DFT results

Al4PAs3 (R3m) was studied in PBEsol, where its elastic constant C13 equals 40.09 GPa, its elastic constant C33 equals 146.9 GPa, its elastic constant C44 equals 36.00 GPa, its Poisson's ratio (Hill average) equals 0.271, its Vickers hardness (empirical estimate) equals 6.170 GPa and its longitudinal speed of sound in a polycrystal equals 6.198 km/s.
WTiN (P3m1) was studied in r²SCAN, where its elastic constant C13 equals 197.1 GPa, its elastic constant C33 equals 462.8 GPa, its elastic constant C44 equals 123.9 GPa, its Drude plasma energy (mean over directions) equals 5.538 eV, its Drude plasma energy (in the basal plane) equals 5.374 eV and its Drude plasma energy (along c) equals 5.853 eV.
Within PBEsol, TiSi2C3 (I-4m2) is found to have an elastic constant C13 of 139.4 GPa, an elastic constant C33 of 327.0 GPa, an elastic constant C44 of 66.13 GPa, a Poisson's ratio (Hill average) of 0.320, a longitudinal speed of sound in a polycrystal of 9.439 km/s and a transverse speed of sound in a polycrystal of 4.859 km/s.
Within r²SCAN, Al2AsSb (P-4m2) is found to have an elastic constant C13 of 46.93 GPa, an elastic constant C33 of 99.39 GPa, an elastic constant C44 of 47.93 GPa, a Poisson's ratio (Hill average) of 0.255, a Vickers hardness (empirical estimate) of 5.710 GPa and a longitudinal speed of sound in a polycrystal of 5.366 km/s.
2H-tin(IV) sulfide (P-3m1) (biaxial ε∥ = -1%, (0001) plane) was studied in PBE+D3(BJ), where its elastic constant C13 equals 13.90 GPa, its elastic constant C33 equals 31.46 GPa, its elastic constant C44 equals 10.47 GPa, its energy relative to the unstrained cell equals 2.286 meV/atom and its Poisson's ratio (Hill average) equals 0.242. In experiments on unstrained SnS2 (2H (also labelled 1T), trigonal berndtite, P-3m1), the C33 is 39 GPa (single crystal, 295 K, rho*v_L^2 from time-domain Brillouin scattering velocity).
Within PBEsol, AlBPSb (P3m1) is found to have an elastic constant C13 of 33.20 GPa, an elastic constant C33 of 224.8 GPa, an elastic constant C44 of 41.58 GPa, a Poisson's ratio (Hill average) of 0.234, a Vickers hardness (empirical estimate) of 8.854 GPa and a longitudinal speed of sound in a polycrystal of 6.417 km/s.
Cu2RhPt (I4/mmm) was studied in PBEsol, where its elastic constant C13 equals 204.6 GPa, its elastic constant C33 equals 236.2 GPa, its elastic constant C44 equals 108.0 GPa, its Drude plasma energy (mean over directions) equals 5.535 eV, its Drude plasma energy (in the basal plane) equals 5.815 eV and its Drude plasma energy (along c) equals 4.927 eV.
Within r2SCAN+SOC, PdRuSi2 (P4/mmm) is found to have an elastic constant C13 of 185.5 GPa, an elastic constant C33 of 225.2 GPa, an elastic constant C44 of 50.15 GPa, a Poisson's ratio (Hill average) of 0.385, a longitudinal speed of sound in a polycrystal of 5.803 km/s and a transverse speed of sound in a polycrystal of 2.511 km/s.
Within r²SCAN, Nb2Ta (I4/mmm) (keeping the TaMo2 lattice) is found to have an elastic constant C13 of 202.6 GPa, an elastic constant C33 of 371.0 GPa, an elastic constant C44 of 42.44 GPa, a Drude plasma energy (mean over directions) of 9.001 eV, a Drude plasma energy (in the basal plane) of 9.326 eV and a Drude plasma energy (along c) of 8.311 eV.
LiBPbO4 (I-4) was studied in PBEsol, where its elastic constant C13 equals 60.01 GPa, its elastic constant C33 equals 92.91 GPa, its elastic constant C44 equals 39.62 GPa, its Poisson's ratio (Hill average) equals 0.310, its longitudinal speed of sound in a polycrystal equals 4.561 km/s and its transverse speed of sound in a polycrystal equals 2.393 km/s.
Ta2CuAl (P4/mmm) was studied in PBEsol, where its elastic constant C13 equals 132.0 GPa, its elastic constant C33 equals 246.9 GPa, its elastic constant C44 equals 120.7 GPa, its Drude plasma energy (mean over directions) equals 4.888 eV, its Drude plasma energy (in the basal plane) equals 5.542 eV and its resistivity times mean free path, ρλ (mean over directions) equals 10.35 10⁻¹⁶ Ω m².
Within PBEsol, wurtzite zinc(II) sulfide (P6_3mc) (at 2.5 gigapascals) is found to have an elastic constant C13 of 57.55 GPa, an elastic constant C33 of 161.3 GPa, an elastic constant C44 of 27.61 GPa, a Poisson's ratio (Hill average) of 0.335, a longitudinal speed of sound in a polycrystal of 5.568 km/s and a transverse speed of sound in a polycrystal of 2.776 km/s. As measured, ZnS (P63mc) at ambient pressure has a C13 of 50.9 GPa, a C33 of 140 GPa (single crystal, ultrasonic), a C44 of 28.6 GPa and a Poisson's ratio of 0.31 (single crystal). As measured, ZnS (sphalerite, F-43m) at ambient pressure has a longitudinal speed of sound of 5.31 km/s (mean value for mineral) and a transverse speed of sound of 2.56 km/s (mean value for mineral).
Within PBEsol, TiSiC2 (P3m1) is found to have an elastic constant C13 of 136.5 GPa, an elastic constant C33 of 187.4 GPa, an elastic constant C44 of 71.88 GPa, a Poisson's ratio (Hill average) of 0.311, a longitudinal speed of sound in a polycrystal of 8.847 km/s and a transverse speed of sound in a polycrystal of 4.634 km/s.
BaMg2Sb2 (P-3m1) was studied in PBEsol, where its elastic constant C13 equals 22.96 GPa, its elastic constant C33 equals 68.04 GPa, its elastic constant C44 equals 29.09 GPa, its Poisson's ratio (Hill average) equals 0.233, its longitudinal speed of sound in a polycrystal equals 4.051 km/s and its transverse speed of sound in a polycrystal equals 2.391 km/s.
Within r²SCAN, AlCu2Pt (P-3m1) is found to have an elastic constant C13 of 108.3 GPa, an elastic constant C33 of 304.2 GPa, an elastic constant C44 of 59.51 GPa, a Drude plasma energy (mean over directions) of 6.564 eV, a Drude plasma energy (in the basal plane) of 7.415 eV and a Drude plasma energy (along c) of 4.389 eV.
TaZrB2 (P4/mmm) was studied in PBEsol, where its elastic constant C13 equals 78.72 GPa, its elastic constant C33 equals 492.7 GPa, its elastic constant C44 equals 101.1 GPa, its Drude plasma energy (mean over directions) equals 6.333 eV, its Drude plasma energy (in the basal plane) equals 6.327 eV and its Drude plasma energy (along c) equals 6.343 eV.
Within PBEsol, WGeSi (I4mm) is found to have an elastic constant C13 of 101.1 GPa, an elastic constant C33 of 454.7 GPa, an elastic constant C44 of 177.2 GPa, a Drude plasma energy (mean over directions) of 2.799 eV, a Drude plasma energy (in the basal plane) of 2.619 eV and a Drude plasma energy (along c) of 3.126 eV.
AlBAs2 (P-4m2) was studied in PBEsol, where its elastic constant C13 equals 62.22 GPa, its elastic constant C33 equals 188.6 GPa, its elastic constant C44 equals 73.32 GPa, its Poisson's ratio (Hill average) equals 0.233, its Vickers hardness (empirical estimate) equals 9.373 GPa and its longitudinal speed of sound in a polycrystal equals 6.412 km/s.
lithium carbodiimide (Li2CN2) (I4/mmm) was studied in PBEsol, where its elastic constant C13 equals 43.70 GPa, its elastic constant C33 equals 139.5 GPa, its elastic constant C44 equals 6.43 GPa and its Poisson's ratio (Hill average) equals 0.365.
Within r²SCAN, TiRu2Ta (P4/mmm) is found to have an elastic constant C13 of 198.8 GPa, an elastic constant C33 of 354.5 GPa, an elastic constant C44 of 95.27 GPa, a Poisson's ratio (Hill average) of 0.338, a longitudinal speed of sound in a polycrystal of 5.598 km/s and a transverse speed of sound in a polycrystal of 2.772 km/s.
TaTiCN (P4/mmm) was studied in r²SCAN, where its elastic constant C13 equals 136.8 GPa, its elastic constant C33 equals 698.3 GPa, its elastic constant C44 equals 180.8 GPa, its Drude plasma energy (mean over directions) equals 7.698 eV, its Drude plasma energy (in the basal plane) equals 7.758 eV and its Drude plasma energy (along c) equals 7.578 eV.
Sn2CuPd (P-3m1) was studied in PBEsol, where its elastic constant C13 equals 80.59 GPa, its elastic constant C33 equals 170.9 GPa, its elastic constant C44 equals 62.83 GPa, its Drude plasma energy (mean over directions) equals 7.289 eV, its Drude plasma energy (in the basal plane) equals 7.761 eV and its Drude plasma energy (along c) equals 6.237 eV.
NbTaC2 (P-4m2) was studied in PBEsol, where its elastic constant C13 equals 182.2 GPa, its elastic constant C33 equals 318.0 GPa, its elastic constant C44 equals 79.98 GPa, its Drude plasma energy (mean over directions) equals 5.650 eV, its Drude plasma energy (in the basal plane) equals 5.702 eV and its Drude plasma energy (along c) equals 5.545 eV.
Within r²SCAN, TaIrNiAl (P4mm) is found to have an elastic constant C13 of 171.2 GPa, an elastic constant C33 of 345.4 GPa, an elastic constant C44 of 141.8 GPa, a Poisson's ratio (Hill average) of 0.290, a longitudinal speed of sound in a polycrystal of 5.281 km/s and a transverse speed of sound in a polycrystal of 2.872 km/s.
TaCoNiAl (P4mm) was studied in r²SCAN, where its elastic constant C13 equals 157.3 GPa, its elastic constant C33 equals 318.0 GPa, its elastic constant C44 equals 137.5 GPa, its Poisson's ratio (Hill average) equals 0.293, its longitudinal speed of sound in a polycrystal equals 5.680 km/s and its transverse speed of sound in a polycrystal equals 3.071 km/s.
Within PBEsol, GaCuAg (P3m1) is found to have an elastic constant C13 of 80.40 GPa, an elastic constant C33 of 192.8 GPa, an elastic constant C44 of 24.76 GPa, a Drude plasma energy (mean over directions) of 8.416 eV, a Drude plasma energy (in the basal plane) of 8.504 eV and a Drude plasma energy (along c) of 8.239 eV.
Within PBEsol, InPS4 (I-4) is found to have an elastic constant C13 of 19.33 GPa, an elastic constant C33 of 32.82 GPa, an elastic constant C44 of 18.85 GPa, a Poisson's ratio (Hill average) of 0.250, a longitudinal speed of sound in a polycrystal of 3.450 km/s and a transverse speed of sound in a polycrystal of 1.993 km/s. Experiment gives it a C13 of 26.6 GPa (Brillouin scattering), a C33 of 40.7 GPa (Brillouin scattering) and a C44 of 22.8 GPa (Brillouin scattering).
Within PBEsol, Au2Sc (I4/mmm) is found to have an elastic constant C13 of 102.1 GPa, an elastic constant C33 of 257.9 GPa, an elastic constant C44 of 64.29 GPa and a Poisson's ratio (Hill average) of 0.329.
T2-Al2MgC2 was studied in PBEsol, where its elastic constant C13 equals 48.40 GPa, its elastic constant C33 equals 228.3 GPa, its elastic constant C44 equals 89.35 GPa, its Poisson's ratio (Hill average) equals 0.221, its longitudinal speed of sound in a polycrystal equals 9.424 km/s and its transverse speed of sound in a polycrystal equals 5.642 km/s.
NbTiB (P3m1) was studied in r²SCAN, where its elastic constant C13 equals 68.49 GPa, its elastic constant C33 equals 230.1 GPa, its elastic constant C44 equals 46.32 GPa, its Drude plasma energy (mean over directions) equals 3.420 eV, its Drude plasma energy (in the basal plane) equals 3.930 eV and its resistivity times mean free path, ρλ (mean over directions) equals 13.90 10⁻¹⁶ Ω m².
zinc(II) oxide (ZnO) was studied in PBEsol, where its elastic constant C13 equals 112.0 GPa, its elastic constant C33 equals 216.3 GPa, its elastic constant C44 equals 35.30 GPa, its Poisson's ratio (Hill average) equals 0.377, its longitudinal speed of sound in a polycrystal equals 5.904 km/s and its transverse speed of sound in a polycrystal equals 2.624 km/s. In the lab, ZnO (P63mc) shows a C13 of 105 GPa (wurtzite), a C33 of 221 GPa (hexagonal, single crystal, 293 K, ultrasonic), a C44 of 42 GPa (wurtzite), a Poisson's ratio of 0.353 (wurtzite, single crystal, 298 K, Hill average from single-crystal constants, ultrasonic pulse), a longitudinal speed of sound of 6340 m/s and a transverse speed of sound of 2945 m/s (single crystal, thickness shear mode).
Mg2PI (R-3m) was studied in LDA, where its elastic constant C13 equals 22.69 GPa, its elastic constant C33 equals 85.62 GPa, its elastic constant C44 equals 17.79 GPa, its Poisson's ratio (Hill average) equals 0.264, its longitudinal speed of sound in a polycrystal equals 4.842 km/s and its transverse speed of sound in a polycrystal equals 2.741 km/s.